Simulation summary

Compound	Symmetry	System	experiment	Functional	Volume per atom [A^3/atom]
BiAlO₃	R3m, rhombohedral	-	-	r2SCAN	11.2
NaLaSn₂O₆	P4/mmm, tetragonal	-	-	LAK	13.5
rutile MnO₂	-	-2.4% biaxial strain in the (001) plane	unstrained MnO2 (P42/mnm): volume = 9.26 Å³/atom (diffraction)	MACE-MPA-0 (machine-learned potential)	9.5
TaMo₂N₃	P6̄m2, hexagonal	-2% uniaxial strain along [0001]	-	PET-OMat-S (machine-learned potential)	10.3